Simulation summary

formula	space group	observed	theory	result
CsCu2Sb	No. 141	-	HSEsol	volume per atom 33 Å³/atom
Rb2Mn3F12	No. 12	-	PBE	magnetic moment per atom 0.6 Bohr magnetons per atom
LiCu3ZrS4	No. 215	-	PBE	formation energy from the elements -0.8 eV atom⁻¹
MnV3O5	No. 2	-	r2SCAN+U	highest magnetic moment on any atom 3.94 Bohr magnetons; lowest energy among non-FM spin configurations, referenced to FM -106 meV per magnetic atom
La2CrO6	No. 15	volume = 14.26 Å³/atom (diffraction)	r2SCAN	volume per atom 14 Å³/atom
Rb4Cu4S5	No. 65	-	r2SCAN	volume per atom 25 Å³/atom
MAX-phase Ti2AlN	-	band gap = 0 eV (MAX phase, a metal, no gap)	r2SCAN	calculated E_g 0.0 eV
caesium manganese chloride	No. 221	CsMnCl3 (R3m): volume = 28.11 Å³/atom (diffraction)	PBE	volume per atom 27 Å³/atom
Rb2Pb2O3	No. 199	-	r2SCAN	crystal density 6.25 g/cc; E_compound − E_competing phases -58 meV atom⁻¹; atomisation energy per atom 3.63 eV atom⁻¹
NiCoAl2S4	No. 82	-	r2SCAN	formation energy from the elements -0.9 eV atom⁻¹
KHgF3	No. 161	KHgF3 (Cmmm): volume = 17.15 Å³/atom (diffraction)	r2SCAN	volume per atom 17 Å³/atom
CaCuAs	No. 194	-	r2SCAN+rVV10	magnetic moment per atom 0.0 Bohr magnetons per atom
In2ThF6	No. 1	-	HSE06	magnetic moment per atom 0.0 Bohr magnetons per atom
NaTl4O2I	No. 140	-	HSE06	calculated direct band gap 1.53 eV
NiFeV2O8	No. 1	-	r2SCAN+U	magnetic moment per atom 0.0 Bohr magnetons per atom
CeFe2P2	No. 139	-	r2SCAN+rVV10	formation energy from the elements -0.9 eV atom⁻¹
CaNi5P3	No. 63	-	r2SCAN	crystal density 6.06 g/cc; atomisation energy per atom 4.71 eV atom⁻¹; DOS at E_F 0.45 per eV per atom
KAs2BrCl6	Ima2	-	an optimally tuned hybrid (PBE-based, with a spin-orbit correction)	min. direct gap minus E_g (optimally tuned hybrid DFT) 0.08 eV
LiTlMgTe2	I-4m2	-	r2SCAN+rVV10	formation energy from the elements -0.8 eV atom⁻¹
IrInSb	No. 216	-	r2SCAN	shear elastic modulus 32 GPa; E 89 GPa
Ca4Cu5O10	No. 12	-	r2SCAN	volume per atom 12 Å³/atom
LiScSi2O6 clinopyroxene	No. 15	-	PBE	formation energy from the elements -2.9 eV atom⁻¹
Ag2AuSbTe3	No. 9	-	r2SCAN+rVV10	calculated E_g 0.5 eV
ZnCr2TcO6	R3	-	r2SCAN+U	volume per atom 10 Å³/atom